Computed values

HSE06@PBE gives GeCO4 (space group Cc) a computed lowest direct bandgap of 5.779 eV. rev-vdW-DF2 gives trigonal Ga$_{3}$In$_{5}$Se$_{8}$ (space group #156) a computed lowest direct bandgap of 0.153 eV. SevenNet-0 (machine-learned potential) predicts that tetragonal AlPtMo$_{6}$ (space group #115) has a Voigt–Reuss–Hill shear modulus of 79.13 GPa, a Young's modulus (Voigt–Reuss–Hill average) of 214.8 GPa, an elastic stiffness c11 of 447.9 GPa, an elastic stiffness c12 of 158.5 GPa, an elastic stiffness c13 of 153.0 GPa and an elastic stiffness c33 of 435.8 GPa. r2SCAN+rVV10 predicts that TaMo2ReS8 (space group P2/m) (at 3 GPa) has a N(E) within ~0.4 eV of E$_{F}$ of 0.505 states/eV per atom. vdW-DF2 predicts that monoclinic Ag$_{2}$Sb$_{2}$S$_{3}$Te$_{3}$ (space group #8) (remark: doubtful) has a N(E) within ~0.2 eV of E$_{F}$ of 0.385 states/eV per atom. DFT-PBE predicts that rhombohedral AlZnInO$_{4}$ (space group #160) has a computed lowest direct bandgap of 1.188 eV. vdW-DF-cx gives GaVS2Se2 (space group P-4m2) (-4.5% biaxial strain in the (001) plane) a net spin moment of 0.16 μB per atom. SevenNet-0 (machine-learned potential) predicts that rhombohedral Mg$_{2}$GeSiO$_{6}$ (space group #146) has an elastic stiffness c44 of 75.53 GPa. PBE+U predicts that Ba2Co2O5 (space group Ima2) has a volume per atom of 15.3 Å3/atom. PBE+D3(BJ) gives trigonal Pt$_{2}$S$_{2}$SeTe (space group #156) a computed bandgap of 0.00 eV. BLYP gives cubic BaF$_{2}$ (space group #225) a volume per atom of 21.2 Å3/atom. In experiments on it, the volume is 19.86 Å³/atom (diffraction). rev-vdW-DF2 gives tetragonal CdTeMoO$_{6}$ (space group #113) (biaxially strained by -1.5% in the (001) plane) an effective mass of electrons of 1.56 m_e.